According to r2SCAN, a randomly substituted solid solution of Lu₂Ru₁.₅Sn₀.₅O₇ (space group Fd3̄m) has a volume of 11.8 Å³ per atom.
According to r2SCAN, germanium-III has a volume of 20.9 Å³ per atom. Experimentally, it has a volume of 20.45 Å³/atom (diffraction).
At the r2SCAN+rVV10 level, beta-hafnium nitride bromide shows a volume of 18.3 Å³ per atom. When HfNBr (Pmmn) is measured, the volume is 21.12 Å³/atom (diffraction).
According to r2SCAN, SnCrGaO₆ (space group P4₂nm) has a volume of 10.4 Å³ per atom.